Simulation summary

ScBiSe (P4/nmm) by DFT-PBEsol -> lowest optical phonon at the zone centre (negative if imaginary) 37.12 cm⁻¹
Sc<sub>2</sub>ZrO(11-20) slab (P6<sub>3</sub>/mmc), d<sub>slab</sub> = 4.7 Å by HISS -> calculated band gap 0.00 eV
MoAs(11-20) slab (P-6m2), d<sub>slab</sub> = 6.6 Å by rMS-RPBEl -> density of states within about 0.2 eV of the Fermi level 0.844 states/eV per atom
LaAgZn<sub>2</sub> (Pnma) by DFT-PBEsol (remark: without LO-TO splitting) -> top optical phonon 185 cm⁻¹
RbKAuP (Ama2), Si substituting for P, 1 in 8 by DFT (LDA) -> calculated gap between filled and empty levels 0.021 eV
LaAuGa<sub>2</sub> (R-3m), point defect Ge<sub>Ga</sub>, site fraction 1/16 by DFT (r2SCAN) -> substitution energy 0.03 eV
FeBi<sub>2</sub>HfO<sub>6</sub>(010) slab (P2<sub>1</sub>/c), d<sub>slab</sub> = 6.0 Å by DFT (r2SCAN) -> surface energy 0.68 J/m²
Sc<sub>3</sub>CoAg<sub>2</sub>(010) slab (Cmmm), d<sub>slab</sub> = 13.7 Å by SevenNet-l3i5 (machine-learned potential) -> surface energy 1.00 J/m²
Ga<sub>4</sub>Al<sub>4</sub>N<sub>7</sub>As (Cm) by SCAN (remark: doubtful: it includes the strain energy of another functional's geometry) -> energy of formation -0.85 eV per atom
Ti<sub>4</sub>Ta<sub>4</sub>W<sub>3</sub>(100) slab (C2/m), d<sub>slab</sub> = 14.4 Å by hybrid DFT (HSE06) -> work function 3.32 eV
Na2MgAlF7 (Imma), neutral F vacancy (next to 1 Al and 1 Mg), 44-atom cell, from the pure elements by r2SCAN+rVV10 -> defect formation energy 7.10 eV
HfAuCuIn(110) slab (F-43m), d<sub>slab</sub> = 6.9 Å by DFT (r2SCAN) -> work function 4.56 eV
La<sub>2</sub>Rh<sub>4</sub>NiAs<sub>3</sub> (C222) by DFT-PBEsol (remark: doubtful: it relaxed to a cell whose proportions differ from the given one's by over 8%) -> density of states within about 0.4 eV of the Fermi level 0.803 states/eV per atom, spin polarisation near the Fermi level -4.95 %, largest spin moment on one atom 0.220 μB
Sc6Zn2Cd3Si (Amm2) by hybrid DFT (HSE06) -> energy of formation -0.39 eV per atom
Mg<sub>2</sub>C<sub>3</sub> (C2/m), point defect P<sub>C</sub> (5-fold site), site fraction 1/24 by DFT (r2SCAN) -> substitution energy 1.25 eV
HgTeSe<sub>2</sub> (C2/m), point defect Te<sub>Hg</sub><sup>0</sup>, 36-atom host supercell, chemical potentials taken from the elemental phases by PET-OMat-S+D3(BJ) (machine-learned potential) -> defect formation energy 0.82 eV
BaAu<sub>2</sub>SnSb (I-4m2), point defect V<sub>Sn</sub><sup>0</sup>, 25-atom host supercell, chemical potentials taken from the elemental phases by DFT-PBEsol -> defect formation energy 0.79 eV
Co<sub>2</sub>Ni<sub>3</sub>(110) slab (I4/mmm), d<sub>slab</sub> = 3.4 Å by DFT-PBEsol -> mean distance to the nearest neighbour 2.332 Å, distance between the film's outermost nuclei 1.630 Å, shortest distance between two atoms 2.305 Å
NbSe<sub>2</sub> (P6<sub>3</sub>/mmc), point defect Ca<sub>Nb</sub> (site 2 of 2), site fraction 1/12 by DFT (r2SCAN) -> density of states within about 0.4 eV of the Fermi level 0.543 states/eV per atom
Sr2Pt3PdAl4 (P-4m2), neutral Al vacancy (site 1 of 3), 30-atom cell, from the pure elements by hybrid DFT (HSE06) (remark: doubtful: it includes the strain energy of another functional's geometry) -> defect formation energy 2.08 eV
Sc<sub>4</sub>STe<sub>5</sub> (C2/m) by DFT-PBEsol -> energy of formation -1.28 eV per atom
Rb(001) slab (I4/mmm), d<sub>slab</sub> = 5.3 Å by HISS (remark: doubtful: it includes the strain energy of another functional's geometry) -> surface energy 0.09 J/m²
Ag<sub>8</sub>As(100) slab (I4/mmm), d<sub>slab</sub> = 17.3 Å by hybrid DFT (HSE06) -> density of states within about 0.2 eV of the Fermi level 0.275 states/eV per atom
CaAuBiSe<sub>3</sub>(001) slab (P2<sub>1</sub>/m), d<sub>slab</sub> = 9.5 Å by DFT-PBEsol -> ionization potential 5.17 eV
Ti3InN (Cmmm), neutral N vacancy, 30-atom cell, from the pure elements by hybrid DFT (HSE06) (remark: doubtful: it includes the strain energy of another functional's geometry) -> defect formation energy 4.90 eV
Cs<sub>2</sub>NaBiCl<sub>6</sub> (Fm-3m), point defect V<sub>Cs</sub><sup>0</sup>, 30-site supercell by DFT (LDA) -> calculated widest gap near the Fermi level 3.337 eV, calculated gap between filled and empty levels 0.000 eV [experiment: undoped Cs2NaBiCl6 (Fm-3m): optical gap 3.42 eV (UV-vis absorption)]
ScAuAg (I4mm), (110) surface, 9.9 Å film by r2SCAN+SOC (remark: doubtful: it includes the strain energy of another functional's geometry) -> surface energy 1.23 J/m²
In<sub>2</sub>TiFCl<sub>4</sub> (P4/mmm) by mBEEF -> largest spin moment on one atom 0.918 μB
Zr<sub>2</sub>Ta<sub>2</sub>MoC<sub>5</sub> (C2/m), point defect V<sub>C</sub><sup>0</sup> (next to 3 Mo and 3 Zr), 30-site supercell by hybrid DFT (HSE06) -> density of states within about 0.4 eV of the Fermi level 0.281 states/eV per atom
Mg<sub>2</sub>CdZnO<sub>4</sub>(010) slab (Cm), d<sub>slab</sub> = 5.0 Å by DFT (r2SCAN) -> ionization potential 5.74 eV
NbMoCr<sub>4</sub> (F-43m) by GAM -> density of states within about 0.4 eV of the Fermi level 1.352 states/eV per atom
NaMgCuF6 (P312), neutral Cu interstitial, 27-atom cell, from the pure elements by hybrid DFT (HSE06) (remark: doubtful: it includes the strain energy of another functional's geometry) -> defect formation energy -3.07 eV